ordered Sn0.8Ge0.2S0.8Se1.2 (P3m1)
functional: r²SCAN0
calculated width of the largest electronic gap close to E_F: 1.576 eV
calculated electronic gap between occupied and empty levels: 1.576 eV

Be4SO3 (Imma)
functional: DFT-r2SCAN
harmonic mean of the directional hole effective masses: 0.821 m_e
median photon energy of the optical transitions: 10.91 eV

ZrNb3Al2C2 (P3m1), substitutional boron on the carbon site (next to 3 Nb and 3 Zr), substituted fraction x = 1/8
functional: DFT-r2SCAN
electronic density of states near the Fermi level (within about 0.4 eV): 0.343 states/eV per atom

LaCuS2 (P3m1), (11-20) surface plane, film thickness 10.1 Å
functional: DFT-PBEsol
ionization potential: 4.05 eV

Mg6ZrO8 (Fm-3m), Se substituting for O (5-fold site), 1 in 32
functional: DD-r²SCANH
calculated width of the largest electronic gap close to E_F: 6.260 eV
calculated electronic gap between occupied and empty levels: 6.260 eV

Y4CSeS2 (P2/m)
functional: DFT-r2SCAN
E_f: -1.89 eV atom⁻¹

Au8Al (I4/mmm)
functional: r²SCAN+SOC
volume per atom: 17.0 A^3/atom

Fr2Ni3S4 (Fmmm), (110) surface plane, film thickness 7.6 Å
functional: DFT-r2SCAN
net magnetization: 0.15 μB/atom

AgSnF6 (P-1), neutral silver vacancy, 32-atom host supercell, chemical potentials taken from the elemental phases
functional: DFT-PBEsol
formation enthalpy: 3.47 eV

ordered In0.25Ga0.75P0.25As0.75 (P1), (010) surface plane, film thickness 8.1 Å
functional: optPBE-vdW
ionization potential: 5.20 eV

Ni2AgIn2, (0001)-oriented slab, roughly 10 angstroms thick, using the ordered phase's crystallographic axes
functional: HSEsol+SOC
electronic density of states near the Fermi level (within about 0.2 eV): 0.413 states/eV per atom

Hf2Ta2TeSe (Imma)
functional: DFT (LDA)
remark: doubtful: it includes the strain energy of another functional's geometry
mixing energy relative to HfTaSe and HfTaTe in the P4/nmm structure: 6.669 meV per atom

CoPt2Ni (R-3m), (11-20) surface plane, film thickness 8.0 Å
functional: vdW-DF-cx
vacuum work function: 4.83 eV

Ta2Fe3Co (R-3m), neutral antisite cobalt on the iron sublattice, 24 atoms per supercell
functional: DFT-HSE06
electronic density of states near the Fermi level (within about 0.4 eV): 0.595 states/eV per atom
spin polarization near E_F: 48.14 %
cell spin magnetic moment: 40.23 μ_B
max. atomic spin moment m_s: 3.123 μ_B

MoPt2 (Cmmm)
functional: EAM (force field)
volume per atom: 16.1 A^3/atom
experiment: MoPt2 (Immm): volume = 14.77 Å³/atom (diffraction)

Sc3AsTe2 (C2/c), neutral Sc vacancy (site 1 of 2), 36-atom cell
functional: DFT-r2SCAN
electronic density of states near the Fermi level (within about 0.4 eV): 0.491 states/eV per atom

CrRh2 (P6_3/mmc)
functional: DFT-PBEsol
softest optical mode frequency at q = 0 (negative if unstable): 63.87 1/cm

EuIr2Si2 (I4/mmm)
functional: MGGAC
net magnetization: 1.36 μB/atom

Ir2HgO6 (P-31m), neutral O vacancy, 27-atom cell
functional: DFT-r2SCAN
average nearest-neighbor outward relaxation at the defect site: -0.122 Å
largest displacement of a host atom: 1.111 Å

ZnTeMoO6 (P2_12_12), 2D sheet, layer count 2
functional: HSE06+D3
calculated band-gap energy: 4.24 eV

SrNiH6 (R-3m)
functional: DFT-r2SCAN
E_f: -0.33 eV atom⁻¹

Co4NiVS8 (R3m), neutral V-on-Co antisite (4-fold site), 28-atom cell, from the pure elements
functional: BEEF-vdW
remark: doubtful: it includes the strain energy of another functional's geometry
formation enthalpy: -0.29 eV

YSc3Al2N6 (Cm), substitutional oxygen on the nitrogen site (next to 1 Al and 5 Sc), doped with 16.7% oxygen
functional: DFT (LDA)
calculated width of the largest electronic gap close to E_F: 0.802 eV
calculated electronic gap between occupied and empty levels: 0.000 eV

3R-copper(I) gallium oxide, substitutional rhenium on the gallium site, doped with 25% rhenium
functional: DFT (LDA)
cell spin magnetic moment: 2.013 μ_B
max. atomic spin moment m_s: 1.645 μ_B

CaAgCu3Ni (Cm)
functional: DFT-PBEsol
volume per atom: 14.3 A^3/atom

Fe2CoPd9 (P4/mmm), substitutional zinc on the cobalt site, substituted fraction x = 1/4
functional: r²SCAN+rVV10
energy of substitution: -1.54 eV

Ni5Ag3 (Cmmm)
functional: DFT-HSE06
calculated band-gap energy: 0.00 eV

Ta4Nb5Rh (P4/mmm)
functional: DFT-PBEsol
E_f: -0.10 eV atom⁻¹

MgRuRhSi (F-43m), (110) surface, 10.5 Å film
functional: DFT-HSE06
remark: doubtful: it includes the strain energy of another functional's geometry
surface energy: 1.97 J m-2

NbPd14Al (P4/mmm), neutral antisite niobium on the palladium sublattice (site 1 of 5), 32 atoms per supercell
functional: DFT-HSE06
electronic density of states near the Fermi level (within about 0.4 eV): 0.484 states/eV per atom

hexagonal cuprous phosphide, substitutional sulfur on the phosphorus site, substituted fraction x = 1/6
functional: DFT-PBEsol
electronic density of states near the Fermi level (within about 0.4 eV): 0.197 states/eV per atom

Sc5Co4Cu (P4/mmm), (110) surface, 4.3 Å film
functional: HISS
calculated band-gap energy: 0.00 eV